DFT results

| crystal | space group | system | functional | remark | highest optical phonon frequency at Γ [cm-1] | measured |
|---|---|---|---|---|---|---|
| rhombohedral Cl6 K1 Pb2 Tl1 | R3 | biaxial ε∥ = +2%, (10-10) plane | PBEsol | without LO-TO splitting | 231 | - |
| orthorhombic Hf2 Pd1 Si2 | Immm | - | PBEsol | without LO-TO splitting | 465 | - |
| monoclinic Nb1 Se4 Y1 | C2/c | - | PET-MAD-S 1.6 (machine-learned potential) | without LO-TO splitting | 291 | - |
| rhombohedral Al1 O6 Sc2 Y1 | R-3 | - | PET-OMAD-S (machine-learned potential) | without LO-TO splitting | 646 | - |
| PtSn2Se6 | R-3 | - | rVV10 | without LO-TO splitting | 213 | - |
| tetragonal Co6 Nb1 Ti1 | P4/mmm | - | PBEsol | without LO-TO splitting | 281 | - |
| NiPd5 | Cmmm | - | HSE06 | doubtful: the run may have ended in a false, metastable or unconverged electronic or spin state; without LO-TO splitting | 220 | - |
| β-PbO2 | P42/mnm | +1.2% biaxial strain in the (100) plane | PBEsol | without LO-TO splitting | 609 | unstrained PbO2 (P42/mnm): highest zone-centre phonon 653 cm⁻¹ (Raman) |
| Mn2RhB2 | Cmmm | +3% shear strain between [010] and [001] | r2SCAN | without LO-TO splitting | 788 | - |
| tetragonal Ba1 Li2 O4 Ti1 | I-42m | uniaxially strained by +1.5% along [001], zero transverse strain | PBEsol | without LO-TO splitting | 711 | - |
| hexagonal Lu (lutetium) | P63/mmc | (11-20) in-plane biaxial strain of +3%, no out-of-plane cell relaxation | PBEsol | without LO-TO splitting | 112 | - |
| rhombohedral Ag3 Bi1 In1 Sn1 | R3 | - | MACE-MPA-0 (machine-learned potential) | doubtful; without LO-TO splitting | 165 | - |
| orthorhombic Li3 Lu2 Pt3 Sc1 Si3 | Imm2 | - | PET-OMAD-S (machine-learned potential) | without LO-TO splitting | 401 | - |
| CuI | C2/m | - | PBEsol+D3(BJ)-ATM | without LO-TO splitting | 252 | CuI (zinc blende (gamma), F-43m): highest zone-centre phonon 133.3 cm⁻¹ (single crystal, 10 K, first-order Raman scattering) |
| tetragonal As1 In2 N1 | P4/mmm | - | r2SCAN | without LO-TO splitting | 261 | - |
| monoclinic Ge2 In1 | C2/m | - | r2SCAN | without LO-TO splitting | 124 | - |